Simulation summary

formula & symmetry & case & theory & remark & result & measured \\
\hline
Sn2GeS2Se4 & C2/m, no. 12 & vanadium incorporated on the Sn sublattice, 1/6 substitution & HSE06+D3(BJ) & - & calculated largest gap near E_F 0.470 eV; calculated energy separation between the highest filled and lowest empty states 0.000 eV & - \\
Cs2Mn3Se4 (cesium manganese selenide) & Ibam, no. 72 & neutral Mn self-interstitial, 36-atom host supercell & HISS & not the ground state & calculated largest gap near E_F 1.892 eV; total spin magnetic moment of the cell 63 Bohr magnetons; maximum atom-resolved spin moment 4.609 Bohr magnetons & - \\
B4PAsSb2 & R3m, no. 160 & Te incorporated on the As sublattice, 1/4 substitution & HSE06 & - & calculated largest gap near E_F 1.044 eV; calculated energy separation between the highest filled and lowest empty states 0.000 eV & - \\
Na2ZrGe2SO6 & P-1, no. 2 & mid pair & rev-vdW-DF2 & - & calculated largest gap near E_F 3.063 eV; calculated energy separation between the highest filled and lowest empty states 3.063 eV & - \\
indium phosphate & I41/amd, no. 141 & - & LDA & - & calculated largest gap near E_F 2.927 eV; calculated energy separation between the highest filled and lowest empty states 2.927 eV & InPO4 (orthorhombic, Cmcm): band gap 4.5 eV \\
Cs2AuH5 (cesium gold hydride) & I4mm, no. 107 & - & HSE06 & doubtful & calculated largest gap near E_F 2.272 eV & - \\
Lu2ScAlO6 & R3 & - & DD-RSH-CAM & - & calculated largest gap near E_F 7.396 eV; calculated energy separation between the highest filled and lowest empty states 7.396 eV & - \\
Ba5Bi2OTe & P4/mmm & P substituting for Te, 1 in 4 & r²SCAN+SOC & - & calculated largest gap near E_F 0.453 eV; calculated energy separation between the highest filled and lowest empty states 0.000 eV & - \\
tetragonal SrTiO3 & I4/mcm & - & AM05 & - & calculated largest gap near E_F 1.902 eV; calculated energy separation between the highest filled and lowest empty states 1.902 eV & band gap 3.26 eV (perovskite, single crystal, 3 K, optical absorption) \\
SrPbTeO6 & P312, no. 149 & - & PBEsol & - & calculated largest gap near E_F 1.810 eV; calculated energy separation between the highest filled and lowest empty states 1.810 eV & - \\
GaAl5P5As & P3m1, no. 156 & - & PBEsol+D3(BJ) & - & calculated largest gap near E_F 1.195 eV; calculated energy separation between the highest filled and lowest empty states 1.195 eV & - \\
SbS2 & C2/m & - & DD-r²SCANH & - & calculated largest gap near E_F 1.685 eV; calculated energy separation between the highest filled and lowest empty states 1.685 eV & - \\
strontium orthogermanate & P21/m, no. 11 & neutral F interstitial, 28-atom host supercell & HSE06 & - & calculated largest gap near E_F 3.180 eV; calculated energy separation between the highest filled and lowest empty states 2.342 eV; total spin magnetic moment of the cell 1 Bohr magnetons; maximum atom-resolved spin moment 0.495 Bohr magnetons & - \\
MgZn6O7 & Imm2 & - & PBE0 & - & calculated largest gap near E_F 3.359 eV; calculated energy separation between the highest filled and lowest empty states 3.359 eV & - \\
ordered In0.25Ga0.75P0.375As0.625 & P1, no. 1 & - & LDA & - & calculated largest gap near E_F 0.320 eV; calculated energy separation between the highest filled and lowest empty states 0.320 eV & - \\
scheelite SrWO4 & I41/a & - & evGW@r²SCAN & - & calculated largest gap near E_F 7.776 eV; calculated energy separation between the highest filled and lowest empty states 7.776 eV & - \\
Ba3SrNb2O9 & P-3m1 & Au substituting for Nb, 1 in 4 & evGW@r²SCAN & - & calculated largest gap near E_F 4.609 eV; calculated energy separation between the highest filled and lowest empty states 4.609 eV & - \\
orthorhombic cadmium diphosphide & - & Au incorporated on the Cd sublattice, Au doping level: 12.5% & HSE06 & - & calculated largest gap near E_F 1.874 eV; calculated energy separation between the highest filled and lowest empty states 0.000 eV & undoped CdP2 (phase not stated): band gap 1.93 eV (approximate) \\
Hf2SnSe6 (hafnium tin selenide) & - & 2D sheet & HSE06 & - & calculated largest gap near E_F 0.903 eV; calculated energy separation between the highest filled and lowest empty states 0.903 eV & - \\
Mg2GaAl3O8 & R3m & P substituting for O (next to 3 Al and 1 Mg), 1 in 32 & LDA & doubtful & calculated largest gap near E_F 1.364 eV & - \\
KGdTe2 (potassium gadolinium telluride) & R-3m, no. 166 & neutral H interstitial, 28-atom host supercell & DD-r²SCANH & doubtful & calculated largest gap near E_F 1.240 eV; calculated energy separation between the highest filled and lowest empty states 1.240 eV & - \\
AuCoF6 (gold cobalt fluoride) & - & Rh incorporated on the Co sublattice in a sheet, 1/4 substitution & HSE06 & - & calculated largest gap near E_F 1.704 eV; calculated energy separation between the highest filled and lowest empty states 1.704 eV; total spin magnetic moment of the cell 12 Bohr magnetons; maximum atom-resolved spin moment 3.137 Bohr magnetons & - \\
ilmenite cadmium metastannate & R-3, no. 148 & Nb incorporated on the Sn sublattice, 1/8 substitution & HSE06 & - & calculated largest gap near E_F 2.756 eV; calculated energy separation between the highest filled and lowest empty states 0.000 eV & undoped CdSnO3 (ilmenite, R-3): band gap 3.07 eV \\
BaCaZnSe3 (barium calcium zinc selenide) & Cmcm, no. 63 & Sr incorporated on the Ba sublattice, 1/6 substitution & TPSSh & - & calculated largest gap near E_F 2.606 eV; calculated energy separation between the highest filled and lowest empty states 2.606 eV & - \\
Ga2AlAs3 & R3 & Zn substituting for Al (site 2 of 2), 1 in 4 & LDA & - & calculated largest gap near E_F 0.423 eV; calculated energy separation between the highest filled and lowest empty states 0.000 eV & - \\
stannite Cu2ZnSiTe4 & I-42m & Se substituting for Te, 1 in 16 & HSE06 & - & calculated largest gap near E_F 1.099 eV; calculated energy separation between the highest filled and lowest empty states 1.099 eV & undoped Cu2ZnSiTe4 (stannite, I-42m): band gap 1.47 eV (300 K, direct) \\
GaAl3PSb3 & Pm & In substituting for Al (site 1 of 3), 1 in 12 & LDA & - & calculated largest gap near E_F 0.250 eV; calculated energy separation between the highest filled and lowest empty states 0.250 eV & - \\
chalcopyrite silver aluminum selenide & I-42d, no. 122 & - & BEEF-vdW & - & calculated largest gap near E_F 1.393 eV; calculated energy separation between the highest filled and lowest empty states 1.393 eV & band gap 2.55 eV (chalcopyrite) \\
silver dichromate & P-1, no. 2 & - & DD-r²SCANH & - & calculated largest gap near E_F 2.676 eV; calculated energy separation between the highest filled and lowest empty states 2.676 eV & - \\
Cu2HgSiS2Te2 & C2, no. 5 & - & HSE06 & - & calculated largest gap near E_F 1.094 eV; calculated energy separation between the highest filled and lowest empty states 1.094 eV & - \\
calciotantite (CaTa4O11) & - & - & revPBE0 & - & calculated largest gap near E_F 5.933 eV; calculated energy separation between the highest filled and lowest empty states 5.933 eV & band gap 4.4 eV (powder) \\
ordered NaBr0.25I0.75 & Pm-3m, no. 221 & neutral Na on the Br site, 32-atom host supercell & r²SCAN+rVV10 & - & calculated largest gap near E_F 3.209 eV; calculated energy separation between the highest filled and lowest empty states 1.535 eV & - \\